Calculated properties

AgCuIn2Te4 (No. 121), +1% biaxial strain parallel to (001) / r²SCAN / volume 32.3 Å³/atom
Sr2WO5 (No. 15) / PBEsol / volume 14.5 Å³/atom
Al2In2N2PAs (No. 25), +2% biaxial strain parallel to (100) / HISS / volume 17.9 Å³/atom
CrTe2 (No. 205) / r²SCAN+rVV10 / volume 24.7 Å³/atom
CuAu-ordered CuAlSe2 / PET-MAD-S 1.6+D3(BJ) (machine-learned potential) / volume 21.2 Å³/atom; vs measured: CuAlSe2 (I-42d): volume = 21.54 Å³/atom (diffraction)
CsLiPtF6 (No. 149) / PBEsol / volume 17.8 Å³/atom
Ti6InBi (No. 187) / r²SCAN+SOC / volume 18.2 Å³/atom
Au2InAlSe4 (No. 82) / r²SCAN+D4 / volume 25.6 Å³/atom